* NbN in Fm-3m: r²SCAN bulk modulus B 326 GPa [expt.: bulk modulus = 319 GPa (on a polycrystal)]
* rock-salt SnTe in No. 225: AM05 C33 132 GPa, C44 17.2 GPa, C66 17.2 GPa [expt.: C44 = 11.72 GPa (298 K)]
* antifluorite Mg2Ge in Fm-3m: SCAN compressional wave velocity vp 6.27 km/s, shear-wave speed 3.99 km/s, Debye characteristic temperature 471 K [expt.: Debye temperature = 492 K (single crystal, from elastic constants)]
* monoclinic lanthanum magnesium titanium oxide La2MgTiO6 in No. 14: HSE06+D3 ε(0) 27.3 [expt.: static permittivity = 27 (polycrystal, microwave parallel-plate resonator)]
* orthorhombic potassium vanadium oxide KV4O10 in No. 63: r²SCAN+rVV10 atomisation energy per atom 5.86 eV per atom
* trigonal europium zinc phosphide EuZn2P2 in No. 164: r²SCANh computed minimum direct band gap 0.80 eV
* cubic lutetium nitride LuN in No. 225: SCAN average volume per atom 13.2 Å3/atom [expt.: volume = 13.53 Å³/atom (diffraction)]
* trigonal Bi4GeTe7 in No. 164: optB86b-vdW lattice parameter a 4.381 Å, cell parameter along the c axis 24.052 Å [expt.: a = 4.352, c = 23.925 Å (hexagonal)]
* monoclinic K2FeGe3Se8 in No. 4: revPBE (remark: it relaxed far from the starting structure) Fe spin magnetic moment ms 3.19 μB
* rock-salt NiO: PBEsol+U, on the crystal relaxed again in that highest vibrational frequency at Γ including longitudinal-transverse optical splitting 573 cm^-1, longitudinal optical phonon frequency at the Γ point 573 cm^-1 [expt.: zone-centre LO phonon = 577 cm⁻¹ (298 K, neutron scattering)]
* monoclinic barium vanadium oxide Ba3V4O13 in No. 15: PBE+D3 (remark: of the electrons alone, at long wavelengths) index of refraction 1.87, linear birefringence 0.0575
* delta-TiH2: HSEsol heat of formation -0.61 eV per atom [expt.: formation enthalpy = -144 kJ/mol (cubic, 298 K)]
* orthorhombic rubidium copper vanadium sulfide RbCu2VS4 in No. 40: B3LYP computed minimum direct band gap 2.60 eV [expt.: band gap = 1.45 eV (optical measurement)]
* olivine-type LiMgPO4: PBE+D3 optical dielectric constant 2.71
* marcasite-type RuAs2: r²SCAN0 average volume per atom 16.4 Å3/atom [expt.: volume = 16.61 Å³/atom (diffraction)]
* Ba in Im-3m, on the r2SCAN structure: RPA bulk modulus B 10 GPa [expt.: bulk modulus = 10.3 GPa (bcc, 298 K, annealed)]